cubic double perovskite MoCaBa2O6
functional: DFT-PBE
remark: without LO-TO splitting
top zone-centre optical mode: 776 1/cm
measured: highest zone-centre phonon = 802 cm⁻¹ (powder, Raman)

ordered Ta1.5Nb1.5Ge [R32, no. 155]
functional: PET-OMAD-S (machine-learned potential)
remark: without LO-TO splitting
top zone-centre optical mode: 245 1/cm